Calculated properties

Task: estimate the r²SCAN result for hexagonal IrV64Si31C32 (P-6m2, No. 187) (spin polarization neglected).
Answer: calculated band gap 0.0 eV

Q: What does G0W0 with spin-orbit coupling give for tetragonal strontium hafnate?
A: The calculated band gap is 6.3 eV.
Measurements on SrHfO3 (cubic perovskite, Pm-3m) find a band gap of 6.1 eV.

Task: estimate the r²SCAN result for orthorhombic GaIn5Rh6 (Cmmm, No. 65).
Answer: calculated band gap 0.0 eV

Q: What does HSE give for orthorhombic ZnK2Se2 (Ibam, No. 72)?
A: The calculated band gap is 3.3 eV.
Experimentally, it has a band gap of 3.4 eV (powder, diffuse reflectance).

Q: What does HSE give for orthorhombic chromium sulfide chloride (Pmmn, No. 59)?
A: The calculated band gap is 1.9 eV.

Q: What does HSE give for cubic Nb6Ba4O19 (I23, No. 197)?
A: The calculated band gap is 2.5 eV.

Task: estimate the HSE result for double perovskite UMgSr2O6.
Answer: calculated band gap 4.0 eV

Task: estimate the r²SCAN result for tetragonal ZnIr5Mg2B2 (P4/mbm, No. 127).
Answer: calculated band gap 0.0 eV